Computed values

PBEsol gives LaSrS2F (P4/nmm) a cell volume per atom of 23.5 Å^3/atom. PBEsol gives Al2Ga2InAs5 (I-4m2) (ε_[110] = -1.5%, uniaxial) a cell volume per atom of 23.7 Å^3/atom. rigid-ion Morse (force field) gives ZnMgO2 (P4/nmm) a cell volume per atom of 9.3 Å^3/atom. HSE06 gives GaKC (P63/mmc) a cell volume per atom of 18.1 Å^3/atom. r²SCAN predicts that Al4Co2Mn (R-3m) (remark: not the ground state) has a cell volume per atom of 13.2 Å^3/atom. r2SCAN+SOC gives CuBaSi (P63/mmc) a cell volume per atom of 25.2 Å^3/atom. PET-MAD-S 1.6+D3(BJ) (machine-learned potential) predicts that Hg2Cd3S2Te3 (Imm2) has a cell volume per atom of 30.5 Å^3/atom. MACE-MPA-0 (machine-learned potential) gives Ag2GeCdCl6 (R3) a cell volume per atom of 25.3 Å^3/atom. As measured, SrO (Fm-3m) has a volume of 17.19 Å³/atom (298 K, diffraction). PET-OMAD-S (machine-learned potential) predicts that rock-salt SrO (Fm-3m) has a cell volume per atom of 16.8 Å^3/atom. r²SCAN predicts that MnFeNiGa (F-43m) (at 10 GPa) has a cell volume per atom of 11.1 Å^3/atom. MACE-MPA-0 (machine-learned potential) predicts that Au2Rb3Cs3Br4 (C2/m) has a cell volume per atom of 45.6 Å^3/atom. EAM (force field) gives W8TaZr (P-1) a cell volume per atom of 16.5 Å^3/atom. In experiments on unstrained CuNbO3 (C2/m), the volume is 13.54 Å³/atom (diffraction). HSE06 predicts that CuNbO3 (C2/m) (+1% biaxial strain in the (001) plane) has a cell volume per atom of 14.3 Å^3/atom. r²SCAN gives NbMg2O3 (C2/m) a cell volume per atom of 10.0 Å^3/atom. r2SCAN+D3(BJ)-ATM gives ZnCd3O4 (P-43m) ((110) plane strained biaxially by +0.5%) a cell volume per atom of 15.0 Å^3/atom. MACE-MPA-0 (machine-learned potential) predicts that Pd2Rb3KH4 (Amm2) has a cell volume per atom of 23.4 Å^3/atom.